Simulation summary

DFT-LDA gives Co1 Fe2 Ni1 in Pmm2, No. 25 (constrained to the Fe₂PdNi lattice) an electronic density of states near the Fermi level (within about 0.2 eV) of 1.085 states/eV per atom, an average electron speed at the Fermi level of 2.345 10⁵ m/s, a spin polarization near E_F of -65.15 % and a maximum spin magnetic moment on a single atom of 2.610 μ_B.

HSE06@PBE gives Au1 F6 Li1 in R3̄, No. 148 (+0.8% (0001) biaxial strain) a theoretical bandgap energy of 4.39 eV.

GGA-PBEsol gives Ga3 Hg1 in P6₃/mmc, No. 194 a formation energy per atom of 0.04 eV per atom.

GGA-PBE gives Mn2 Ni1 S4 in Fd3̄m, No. 227 an electronic density of states near the Fermi level (within about 0.4 eV) of 0.528 states/eV per atom, a spin polarization near E_F of -13.28 % and a maximum spin magnetic moment on a single atom of 2.620 μ_B.

SevenNet-l3i5 (machine-learned potential) predicts that C1 N3 Ru1 V3 in P3m1, No. 156 has a lowest zone-center optical phonon frequency (negative if imaginary) of -83.24 cm^-1.

GGA-PBE gives Al1 Li1 S2 in P3m1, No. 156 a formation energy per atom of -1.14 eV per atom.

SevenNet-l3i5 (machine-learned potential) predicts that ordered Mg₀.₆Zn₀.₄O in I4/mmm, No. 139 has a formation energy per atom of -2.14 eV per atom.

GGA-PBEsol gives ordered Ge₁.₅Si₁.₅N₄ in C2, No. 5 (uniaxial strain ε = -2% along [001]) a maximum first-shell Ge–neighbour separation r_max of 1.861 Å and an average strain perpendicular to the loading direction of 0.710 %.

GGA-PBEsol gives O6 Pb2 Ti1 Zr1 in Fm3̄m, No. 225 an a of 8.056 Å, a mass per unit volume of 8.251 g/cc and an avg. NN distance r_NN of 2.144 Å.

PBE+D3 gives Ag1 In1 in P4mm, No. 99 (P4mm symmetry prior to optimization) (remark: doubtful: it includes the strain energy of another functional's geometry) a formation energy per atom of 0.00 eV per atom.

MACE-MPA-0 (machine-learned potential) predicts that P1 Sb1 Sc1 Ta1 in P6₃mc, No. 186 has a mean atomic volume of 19.7 A^3/atom.

HSE03 gives BaCaZr2O6 in Amm2 a theoretical direct gap E_g,dir of 5.062 eV.

GGA-PBEsol predicts that Co3NiSi4 in R3 has an a of 6.215 Å, a cell length c of 7.649 Å, a mass per unit volume of 6.771 g/cc and an avg. NN distance r_NN of 2.306 Å.

r2SCAN+rVV10 gives Al1 Gd1 O3 in P3m1, No. 156 a maximum spin magnetic moment on a single atom of 6.745 μ_B. In the lab, Al1 Gd1 O3 (Pnma) shows an ordered moment of 6.1 μB (for Gd, below 0.83 of the Néel temperature, neutron diffraction).

PET-OMAD-S (machine-learned potential) gives chalcopyrite CuAlSe₂ in I4̄2d, No. 122 (-1.5% (001) biaxial strain) a mean atomic volume of 21.1 A^3/atom. As measured, unstrained CuAlSe2 (I-42d) has a volume of 21.54 Å³/atom (diffraction).

PET-OMAD-S (machine-learned potential) predicts that Al2 In1 P3 in P3m1, No. 156 (-3.6% (0001) biaxial strain) has a mean atomic volume of 20.9 A^3/atom.

GGA-PBEsol predicts that Cr1 Li1 O4 Ti1 in Imma, No. 74 (remark: doubtful) has an average electron effective mass of 2.23 m₀.

PW91 predicts that a 2D sheet of S4 Se2 W3 (remark: doubtful) has an E_vac − E_VBM of 5.27 eV.

PW91 gives Cd in R3̄m, No. 166 an electronic density of states near the Fermi level (within about 0.2 eV) of 0.356 states/eV per atom and an E − E_hcp of 11.49 meV per atom.

GGA-PBE gives rocksalt ScN a mean atomic volume of 11.5 A^3/atom. Experimentally, it has a volume of 11.39 Å³/atom (diffraction).

PBEsol+D3(BJ) gives Cd1 Ge1 I4 in Pm, No. 6 (uniaxial strain ε = -1.5% along [010]) a theoretical direct gap E_g,dir of 2.123 eV.

PET-OMat-S (machine-learned potential) gives Nb1 P1 in I4₁md, No. 109 (-1% (110) biaxial strain) a mean atomic volume of 15.9 A^3/atom.

PBE+D3(BJ) predicts that As5 Ga5 In1 P1 in Cm, No. 8 (+1.5% (010) biaxial strain) has a mean atomic volume of 24.2 A^3/atom.

GW (G0W0@PBE) predicts that Al2TaNbO8 in Cm has a theoretical bandgap energy of 5.69 eV.